When CuPtCo (P3m1) ((0001) biaxial strain, ε = -0.8%) is calculated with DFT (PBEsol), the volume is 12.5 Å³ per atom. When CoI2 (cobaltous iodide) (P-3m1) (pressurized to 1 GPa) is calculated with DFT-LDA, the volume is 23.4 Å³ per atom. We ran DFT (PBE) on Co4WTi (F-43m) (-2% uniaxial strain parallel to [110]) and found that its volume is 12.0 Å³ per atom. We ran PET-OMAD-S+D3(BJ) (machine-learned potential) on scheelite-type calcium molybdenum oxide (I4_1/a) and found that its volume is 12.4 Å³ per atom. As measured, CaMoO4 (I41/a) has a volume of 12.98 Å³/atom (diffraction). We ran DFT (PBEsol) on C15b SnCu4Mg and found that its volume is 14.1 Å³ per atom. We ran DFT (PBE) on BaTiF6 (barium fluorotitanate) (R-3) and found that its volume is 21.5 Å³ per atom. We ran r2SCAN meta-GGA on LiPtSi (F-43m) and found that its volume is 15.5 Å³ per atom. We ran DFT (PBEsol) on IrAl2 (P4/mmm) and found that its volume is 17.0 Å³ per atom. We ran DFT (PBEsol) on Ge2Si (I4/mmm) and found that its volume is 17.4 Å³ per atom. When Zn5S3SeTe (Imm2) is calculated with DFT (PBE), the volume is 22.6 Å³ per atom. We ran DFT (PBEsol) on Ti2Te3 (P-31c) and found that its volume is 23.7 Å³ per atom. When GaInPSb (Pmm2) is calculated with DFT (PBE), the volume is 28.4 Å³ per atom.